Simulation summary

We ran DFT (r2SCAN) on Mg2Zn2SSe3 (space group P3m1) (-1% uniaxial strain along [11-20]) and found that its cell length a is 4.052 Å, its cell parameter along the c axis is 13.34 Å, its volumetric mass density is 3.953 g/cm3, its mean nearest-neighbour (NN) spacing is 2.455 Å, its shortest S–neighbor distance in the first coordination shell is 2.424 Å and its longest S–neighbour distance in the first coordination sphere is 2.456 Å.
When Ni3Sn4 (space group C2/m) is calculated with DFT (r2SCAN), the cell length a is 12.18 Å, the lattice parameter b is 4.058 Å, the cell parameter along the c axis is 5.202 Å, the volumetric mass density is 8.707 g/cm3, the mean nearest-neighbour (NN) spacing is 2.584 Å and the β angle of the conventional unit cell is 105.1 °. Measurements on it find a = 12.214, b = 4.06, c = 5.219 Å (diffraction, on the paper's own axes) and a density of 8.65 g/cm³ (298 K).
When chalcopyrite ZnGeAs2 (space group I-42d) is calculated with DFT (r2SCAN), the cell length a is 5.673 Å, the cell parameter along the c axis is 11.20 Å, the volumetric mass density is 5.304 g/cm3 and the mean nearest-neighbour (NN) spacing is 2.444 Å. Experiment gives it a = 5.67 Å (chalcopyrite, X-ray diffraction) and a density of 5.32 g/cm³ (chalcopyrite).
When In2Te2BrI (space group Cm) is calculated with HSE06+D3, the cell length a is 16.13 Å, the lattice parameter b is 4.390 Å, the cell parameter along the c axis is 7.536 Å, the volumetric mass density is 4.848 g/cm3, the mean nearest-neighbour (NN) spacing is 2.668 Å and the β angle of the conventional unit cell is 117.4 °.
When GaAlB2N4 (space group Amm2) (-0.75% biaxial strain in the (001) plane) is calculated with DFT (r2SCAN), the cell length a is 2.792 Å, the lattice parameter b is 5.578 Å, the cell parameter along the c axis is 8.386 Å, the volumetric mass density is 4.434 g/cm3, the mean nearest-neighbour (NN) spacing is 1.689 Å and the shortest Ga–neighbor distance in the first coordination shell is 1.882 Å.
We ran rVV10 on CaGe2P2 (space group C2/m) and found that its cell length a is 6.708 Å, its lattice parameter b is 3.878 Å, its cell parameter along the c axis is 8.712 Å, its volumetric mass density is 3.748 g/cm3, its mean nearest-neighbour (NN) spacing is 2.619 Å and its average distance between P and its 3 nearest neighbours is 2.544 Å.
When CaMnF6 (space group R-3) (+0.5% biaxial strain in the (0001) plane) is calculated with hybrid DFT (HSE06), the cell length a is 5.581 Å, the cell parameter along the c axis is 14.03 Å, the volumetric mass density is 2.752 g/cm3, the mean nearest-neighbour (NN) spacing is 1.857 Å, the shortest F–neighbor distance in the first coordination shell is 1.799 Å and the longest F–neighbour distance in the first coordination sphere is 1.799 Å. Experiment gives unstrained CaMnF6 (LiSbF6 type, R-3) a = 5.21, c = 14.13 Å and a density of 3.07 g/cm³ (powder, X-ray density).
When Ba3Lu2O7 (space group I4/mmm) (at 6 GPa) is calculated with DFT (r2SCAN), the cell length a is 4.207 Å, the cell parameter along the c axis is 21.50 Å, the volumetric mass density is 7.629 g/cm3, the mean nearest-neighbour (NN) spacing is 2.251 Å, the shortest Ba–neighbor distance in the first coordination shell is 2.516 Å and the longest Ba–neighbour distance in the first coordination sphere is 2.988 Å.
When Sc4HfTiIn6 (space group I4/mmm) (+1.5% biaxial strain in the (001) plane) is calculated with DFT (r2SCAN), the cell length a is 4.497 Å, the cell parameter along the c axis is 26.01 Å, the volumetric mass density is 6.914 g/cm3, the mean nearest-neighbour (NN) spacing is 3.109 Å, the shortest Hf–neighbor distance in the first coordination shell is 3.077 Å and the longest Hf–neighbour distance in the first coordination sphere is 3.180 Å.
When SnCoGe (space group F-43m) is calculated with DFT (r2SCAN), the cell length a is 5.891 Å, the volumetric mass density is 8.132 g/cm3 and the mean nearest-neighbour (NN) spacing is 2.551 Å.
When La2TeH4 (space group R-3m) is calculated with DFT (PBEsol), the cell length a is 4.068 Å, the cell parameter along the c axis is 23.45 Å, the volumetric mass density is 6.070 g/cm3 and the mean nearest-neighbour (NN) spacing is 2.492 Å.
We ran DFT (PBEsol) on Y3NiAg2 (space group P4/mmm) and found that its cell length a is 3.470 Å, its cell parameter along the c axis is 10.69 Å, its volumetric mass density is 6.977 g/cm3 and its mean nearest-neighbour (NN) spacing is 3.004 Å.
When AuSn2 (space group C2/c) is calculated with DFT (PBEsol), the cell length a is 8.199 Å, the lattice parameter b is 7.882 Å, the cell parameter along the c axis is 5.314 Å, the volumetric mass density is 10.36 g/cm3, the mean nearest-neighbour (NN) spacing is 2.800 Å and the β angle of the conventional unit cell is 125.8 °. Measurements on AuSn2 (ε, orthorhombic, Pbca) find a density of 10.07 g/cm³.
When Sn2GeSi (space group Pmm2) (at 0.5 GPa) is calculated with DFT (r2SCAN), the cell length a is 4.230 Å, the lattice parameter b is 4.283 Å, the cell parameter along the c axis is 6.098 Å, the volumetric mass density is 5.082 g/cm3, the mean nearest-neighbour (NN) spacing is 2.551 Å and the shortest Si–neighbor distance in the first coordination shell is 2.483 Å.
When TiNbN (space group P4/nmm) is calculated with DFT (r2SCAN), the cell length a is 2.949 Å, the cell parameter along the c axis is 8.803 Å, the volumetric mass density is 6.713 g/cm3, the mean nearest-neighbour (NN) spacing is 2.109 Å and the ⟨dNN⟩ for Nb is 2.152 Å.
We ran DFT (r2SCAN) on Pt2AuIn (space group P4/mmm) and found that its cell length a is 4.130 Å, its cell parameter along the c axis is 3.929 Å, its volumetric mass density is 17.39 g/cm3 and its mean nearest-neighbour (NN) spacing is 2.850 Å.
When KCdSb (space group P4/nmm) is calculated with DFT (PBEsol), the cell length a is 4.766 Å, the cell parameter along the c axis is 8.222 Å, the volumetric mass density is 4.860 g/cm3 and the mean nearest-neighbour (NN) spacing is 3.145 Å. As measured, it has a = 4.778, c = 8.277 Å (tetragonal, powder XRD).
When InAl3N4 (space group R3m) (+3.6% biaxial strain in the (0001) plane) is calculated with DFT (PBEsol), the cell length a is 3.308 Å, the cell parameter along the c axis is 31.17 Å, the volumetric mass density is 4.247 g/cm3, the mean nearest-neighbour (NN) spacing is 1.925 Å, the shortest In–neighbor distance in the first coordination shell is 2.092 Å and the longest In–neighbour distance in the first coordination sphere is 2.179 Å.
When GaBNSb (space group P3m1) (+3.6% biaxial strain in the (0001) plane) is calculated with DFT (r2SCAN), the cell length a is 3.580 Å, the cell parameter along the c axis is 5.787 Å, the volumetric mass density is 5.592 g/cm3, the mean nearest-neighbour (NN) spacing is 1.887 Å, the shortest B–neighbor distance in the first coordination shell is 1.554 Å and the longest B–neighbour distance in the first coordination sphere is 1.554 Å.
When Zr2Te3SeCl4 (space group Cm) is calculated with hybrid DFT (HSE06), the cell length a is 6.630 Å, the lattice parameter b is 12.66 Å, the volumetric mass density is 4.058 g/cm3, the mean nearest-neighbour (NN) spacing is 2.566 Å, the β angle of the conventional unit cell is 109.3 ° and the shortest Se–neighbor distance in the first coordination shell is 2.502 Å.
When orthorhombic ZnGeN2 (space group Pna21) (+2% uniaxial strain along [100]) is calculated with DFT (r2SCAN), the cell length a is 5.556 Å, the lattice parameter b is 6.382 Å, the cell parameter along the c axis is 5.172 Å, the volumetric mass density is 6.014 g/cm3, the mean nearest-neighbour (NN) spacing is 1.903 Å and the shortest Zn–neighbor distance in the first coordination shell is 2.028 Å. Experiment gives ZnGeN2 (Pna21) a = 5.467, b = 6.446, c = 5.191 Å (powder XRD, on the paper's own axes).
When PbO2 (space group I4/m) is calculated with hybrid DFT (HSE06), the cell length a is 11.17 Å, the cell parameter along the c axis is 3.349 Å, the volumetric mass density is 7.608 g/cm3 and the mean nearest-neighbour (NN) spacing is 2.153 Å. Measurements on PbO2 (plattnerite, P42/mnm) find a density of 9.375 g/cm³ (given as specific gravity).
We ran DFT (r2SCAN) on CuBiS2 (space group R-3m) and found that its cell length a is 4.193 Å, its cell parameter along the c axis is 21.42 Å, its volumetric mass density is 5.143 g/cm3 and its mean nearest-neighbour (NN) spacing is 2.287 Å. As measured, CuBiS2 (emplectite, Pnma) has a density of 6.38 g/cm³ (298 K).
We ran DFT (r2SCAN) on TaPt2Ni (space group I-4m2) and found that its cell length a is 3.831 Å, its cell parameter along the c axis is 7.914 Å, its volumetric mass density is 18.01 g/cm3 and its mean nearest-neighbour (NN) spacing is 2.709 Å.
When CdHgS2 (space group I-42d) is calculated with hybrid DFT (HSE06), the cell length a is 5.900 Å, the cell parameter along the c axis is 11.82 Å, the volumetric mass density is 6.086 g/cm3, the mean nearest-neighbour (NN) spacing is 2.553 Å and the average distance between Cd and its 4 nearest neighbours is 2.548 Å.
We ran DFT (r2SCAN) on Al2BAs3 (space group P3m1) (-1% uniaxial strain along [0001]) and found that its cell length a is 3.822 Å, its cell parameter along the c axis is 9.385 Å, its volumetric mass density is 4.049 g/cm3, its mean nearest-neighbour (NN) spacing is 2.265 Å, its shortest B–neighbor distance in the first coordination shell is 2.068 Å and its longest B–neighbour distance in the first coordination sphere is 2.299 Å.
We ran DFT (r2SCAN) on WB2 (space group Pmmn) and found that its cell length a is 2.923 Å, its lattice parameter b is 4.647 Å, its cell parameter along the c axis is 4.216 Å, its volumetric mass density is 11.92 g/cm3 and its mean nearest-neighbour (NN) spacing is 1.953 Å. Experiment gives WB2 (phase not stated) a density of 13 g/cm³.
We ran r2SCAN+D3(BJ) on MoReS3Se (space group P3m1) and found that its cell length a is 3.171 Å, its cell parameter along the c axis is 12.52 Å, its volumetric mass density is 6.966 g/cm3 and its mean nearest-neighbour (NN) spacing is 2.414 Å.
We ran DFT (r2SCAN) on KLaS2 (space group R-3m) (-1.5% uniaxial strain along [1-100]) and found that its cell length a is 4.247 Å, its cell parameter along the c axis is 22.05 Å, its volumetric mass density is 3.469 g/cm3, its mean nearest-neighbour (NN) spacing is 2.986 Å, its shortest S–neighbor distance in the first coordination shell is 2.901 Å and its longest S–neighbour distance in the first coordination sphere is 3.260 Å. As measured, unstrained KLaS2 (R-3m) has a = 4.265, c = 21.929 Å (300 K, diffraction).
We ran DFT (r2SCAN) on 4H-ZnS (space group P63mc) (+0.8% uniaxial strain along [0001]) and found that its cell length a is 3.800 Å, its cell parameter along the c axis is 12.56 Å, its volumetric mass density is 4.120 g/cm3, its mean nearest-neighbour (NN) spacing is 2.335 Å, its shortest Zn–neighbor distance in the first coordination shell is 2.334 Å and its longest Zn–neighbour distance in the first coordination sphere is 2.344 Å. Experiment gives unstrained ZnS (4H, P63mc) a = 3.814, c = 12.46 Å. Experiment gives unstrained ZnS (phase not stated) a density of 4.08 g/cm³ (CVD material).
We ran hybrid DFT (HSE06) on orthorhombic NaBF4 and found that its cell length a is 6.883 Å, its lattice parameter b is 6.250 Å, its cell parameter along the c axis is 6.865 Å, its volumetric mass density is 2.469 g/cm3 and its mean nearest-neighbour (NN) spacing is 1.552 Å. As measured, it has a = 6.842, b = 6.272, c = 6.795 Å (293 K, synchrotron powder XRD, on the paper's own axes) and a density of 2.47 g/cm³ (293.15 K).
We ran DFT (r2SCAN) on BaInGa3 (space group I-4m2) (+1% biaxial strain in the (001) plane) and found that its cell length a is 4.725 Å, its cell parameter along the c axis is 10.97 Å, its volumetric mass density is 6.255 g/cm3, its mean nearest-neighbour (NN) spacing is 2.852 Å, its shortest In–neighbor distance in the first coordination shell is 2.778 Å and its longest In–neighbour distance in the first coordination sphere is 2.778 Å.